DFT results

Nb3VO8 [Cmmm] by r2SCAN -> net magnetic moment 0.33 μB/atom
RhCo [Cmmm] by PBEsol -> net magnetic moment 1.18 μB/atom
NiGeC [F-43m], cell parameters taken from NiSiC by BLYP -> net magnetic moment 0.00 μB/atom
CrAsO4 [Cmcm] by r2SCAN (remark: not the ground state) -> net magnetic moment 0.50 μB/atom
ordered PbMnP0.25As0.75 [Pmm2] by PW91 -> net magnetic moment 0.00 μB/atom
Ba2FeNiO6 [P4/mmm] by PBEsol -> net magnetic moment 0.53 μB/atom
VSnS3Se [P2_1/m], uniaxial [001] strain of +1.5% by LDA -> net magnetic moment 0.12 μB/atom
NaMn2InSe4 [I-42m] by r2SCAN+rVV10 -> net magnetic moment 0.00 μB/atom
LiCo6N4 [P-6m2] by PBEsol -> net magnetic moment 0.05 μB/atom
ErTaC2 [R-3m] by PBE+U -> net magnetic moment 0.75 μB/atom
Li3V6O16 [Pm] by PBE+U -> net magnetic moment 0.04 μB/atom
Ni3SO6 [R-3] by r2SCAN -> net magnetic moment 0.00 μB/atom
Fe2MnPt3Ni2 [Cmmm] by WC -> net magnetic moment 1.41 μB/atom
MnPbS2 [C2/m] by PBE -> net magnetic moment 0.00 μB/atom
FeNiB [Ima2], pressure: 8 GPa by PBE -> net magnetic moment 0.68 μB/atom
ZrVSe2Te2 [Pm], +6.75% shear strain between [010] and [001] by r2SCAN+rVV10 -> net magnetic moment 0.23 μB/atom
Ca2NiAs2O8 [C2/m] by r2SCAN -> net magnetic moment 0.00 μB/atom
CuAlCr4S8 [F-43m] by LDA -> net magnetic moment 0.85 μB/atom
MnS [Fm-3m] by PBE+SOC (remark: not the ground state) -> net magnetic moment 2.09 μB/atom
FeCoB2 [I-4m2], +2% [100] uniaxial strain, lateral dimensions fixed by PBEsol -> net magnetic moment 0.39 μB/atom
Ba2Mn2OSe2F2 [I4/mmm], (101)-layered antiferromagnetic order by HSEsol -> net magnetic moment 0.00 μB/atom
CoVO3F2 [Cmcm] by PBE+U -> net magnetic moment 0.57 μB/atom
Fe2Co3Ni3 [P-4m2] by r2SCAN -> net magnetic moment 1.58 μB/atom
gupeiite (Fe3Si) by r2SCAN+rVV10 -> net magnetic moment 1.51 μB/atom; vs lab value: saturation moment per atom = 1.2 μB (saturation magnetization)
Bi2RuAlO6 [Fm-3m], at 4 GPa by LDA (remark: doubtful) -> net magnetic moment 0.00 μB/atom
MnFeNi6 [P4/mmm] by vdW-DF -> net magnetic moment 1.20 μB/atom
NiFe [P-6m2], sheared by +1.5% between the [1-100] and [0001] axes by PBE -> net magnetic moment 1.55 μB/atom; vs lab value: unstrained Fe0.5Ni0.5 (alloy, Fm-3m): saturation moment per atom = 1.69 μB (experimental value quoted from Swartzendruber et al.)
VAlO3 [R-3] by PBE -> net magnetic moment 0.40 μB/atom
ThFe2 [Fd-3m] by AM05 -> net magnetic moment 0.97 μB/atom
Fe3NiB2 [Fmm2], uniaxial [001] strain of -2% by LDA -> net magnetic moment 0.92 μB/atom
Pt2Pd2GeNi [Pmmm], cell parameters taken from Pt2Pd2GeSi by LDA -> net magnetic moment 0.22 μB/atom
LiMnO2 [Fddd], -0.75% equibiaxial strain in (001) by PBEsol -> net magnetic moment 0.00 μB/atom